DFT results

According to PET-OMat-S (machine-learned potential), LaNiCu2 (space group R3m) (remark: without LO-TO splitting) has a top optical phonon of 234 cm⁻¹.
At the r²SCAN level, fergusonite lanthanum orthoniobate (remark: without LO-TO splitting) shows a top optical phonon of 803 cm⁻¹. In the lab, LaNbO4 (C2/c) shows a highest zone-centre phonon of 803 cm⁻¹ (at room temperature, by Raman spectroscopy, on a polycrystal).